Computed values

compound & symmetry & functional & bulk modulus B [GPa] & observed \\
\hline
GeSiC2 & R3m & GGA-PBE & 191 & - \\
antiperovskite CSc$_{3}$Sn & - & GGA-PBEsol & 109 & - \\
antiperovskite Sc3InN & Pm-3m & GGA-PBE & 106 & - \\
HfN$_{2}$W & No. 187 & SevenNet-0 (machine-learned potential) & 476 & - \\
PtAu & Pm-3m & GGA-PBE & 186 & - \\
columbite-type O$_{2}$Sn & - & PET-OMat-S (machine-learned potential) & 167 & bulk modulus 208 GPa (powder, X-ray diffraction in a diamond anvil cell) \\
Al$_{3}$AsSb$_{2}$ & No. 119 & PET-OMat-S (machine-learned potential) & 54 & - \\
ordered In$_{0.5}$Al$_{0.5}$Sb & No. 160 & GGA-PBEsol & 48 & - \\
FeSi-type RuSi & P213 & MACE-MPA-0 (machine-learned potential) & 195 & - \\
B3 CTi & - & GGA-PBEsol & 173 & CTi (Fm-3m): bulk modulus 240 GPa \\
GePt$_{6}$Si$_{2}$ & No. 174 & PET-OMAD-S (machine-learned potential) & 217 & - \\
Ni & Fm-3m & GGA-PBEsol & 226 & bulk modulus 176 GPa (fcc, polycrystal) \\
AlN$_{4}$Sc$_{2}$Y & No. 123 & GGA-PBEsol & 193 & - \\
simple cubic Ge & No. 221 & GGA-PBEsol & 81 & Ge (Fd-3m): bulk modulus 75.8 GPa \\
CuHgSTe & No. 156 & MACE-MPA-0 (machine-learned potential) & 47 & - \\
CoFe$_{2}$Pd & No. 123 & MACE-MPA-0 (machine-learned potential) & 176 & - \\
Ga$_{2}$InP$_{3}$ & No. 156 & GGA-PBE & 69 & - \\
AlAs$_{6}$Ga$_{5}$ & No. 6 & PET-OMat-S (machine-learned potential) & 61 & - \\
Al3PAs2 & P3m1 & PBE+D3(BJ) & 77 & - \\
cubic BN & - & rev-vdW-DF2 & 371 & bulk modulus 382 GPa (zincblende, angle-dispersive XRD) \\
Co & No. 227 & GGA-PBEsol & 222 & Co (hexagonal, P63/mmc): bulk modulus 190.1 GPa (single crystal, from elastic constants) \\
CoCuNi$_{2}$ & No. 65 & EAM (force field) & 168 & - \\
zinc blende NSc & - & GGA-PBE & 141 & NSc (Fm-3m): bulk modulus 221 GPa (powder, synchrotron XRD in a diamond anvil cell to 53.9 GPa) \\
Li2Be2AsSb & P-6m2 & PET-MAD-S 1.6 (machine-learned potential) & 47 & - \\